Simulation summary

r2SCAN+rVV10 run on manganese distannide (I4/mcm) (remark: in its own antiferromagnetic order) finished: net magnetic moment μ = 0.0 μB per atom
r²SCAN run on dithallium tritelluride (Cc) finished: E_f = -0.2 eV/atom [experiment: Tl2Te3 (C2/c): formation enthalpy = -90.2 kJ/mol (at 298 K, by electromotive force measurements)]
PBE0 run on orthorhombic calcium dibromide finished: calculated VBM–CBM gap = 6.6 eV
r2SCAN+D3 run on CrB-type ZrPt finished: E_f = -1.2 eV/atom [experiment: formation enthalpy = -190 kJ/mol]
r2SCAN+rVV10 run on spinel manganous ferrite (Fd-3m) finished: bulk modulus B0 = 175 GPa [experiment: bulk modulus = 185 GPa (spinel)]
LAK run on lanthanum copper oxyselenide (P4/nmm) finished: atomic volume = 19 Å³/atom [experiment: volume = 18.19 Å³/atom (diffraction)]
RPBE run on triclinic CuWO4 (P-1) (remark: it relaxed far from the starting structure) finished: lattice parameter a = 5.280 angstrom, lattice constant b = 4.958 angstrom, unit cell dimension c = 6.695 angstrom, angle between the b and c axes = 83.08 °, angle β between lattice vectors a and c = 70.69 °, lattice angle γ = 80.78 ° [experiment: a = 4.709, b = 5.845, c = 4.884 Å (triclinic cuproscheelite, powder x-ray diffraction, on the paper's own axes)]
HSE06 run on chromium gallium carbide (P63/mmc) finished: isotropic shear modulus = 95.0 GPa, isotropic modulus of elasticity E = 229 GPa, polycrystalline Poisson's ratio ν = 0.202, elastic stiffness constant C11 = 276 GPa, elastic stiffness constant C12 = 86.7 GPa, elastic stiffness constant C13 = 48.8 GPa
vdW-DF3-opt2 run on α-beryllium dihydride (Ibam) finished: lattice parameter a = 4.055 angstrom, lattice constant b = 8.913 angstrom, unit cell dimension c = 7.601 angstrom [experiment: a = 4.16, b = 9.082, c = 7.707 Å (diffraction, on the paper's own axes)]
PET-MAD, harmonic, on a structure that the potential relaxed and DFT didn't run on zinc tungsten oxide (P2/c) (remark: without LO-TO splitting) finished: highest-frequency Γ mode without LO–TO splitting = 870 cm-1 [experiment: highest zone-centre phonon = 908 cm⁻¹ (wolframite, monoclinic, powder, 300 K, Raman scattering)]
HSE06 run on tetragonal dimanganese boride (I4/mcm) finished: lattice parameter a = 5.383 angstrom, unit cell dimension c = 4.684 angstrom [experiment: a = 5.148, c = 4.208 Å (CuAl2 type, X-ray diffraction)]
r2SCAN0 run on CuCd(SeO3)2 (P21/c) finished: calculated VBM–CBM gap = 5.4 eV
r2SCAN+D3 run on beta-cadmium diphosphide (P43212) finished: E_f = -0.2 eV/atom
AM05 run on PrPt (Pnma) finished: atomic volume = 24 Å³/atom
PBE0 run on orthorhombic perovskite lanthanum gallium oxide finished: E_f = -2.8 eV/atom
LAK run on monazite-(Nd) (neodymium(III) phosphate) finished: atomic volume = 12 Å³/atom [experiment: volume = 12.14 Å³/atom (diffraction)]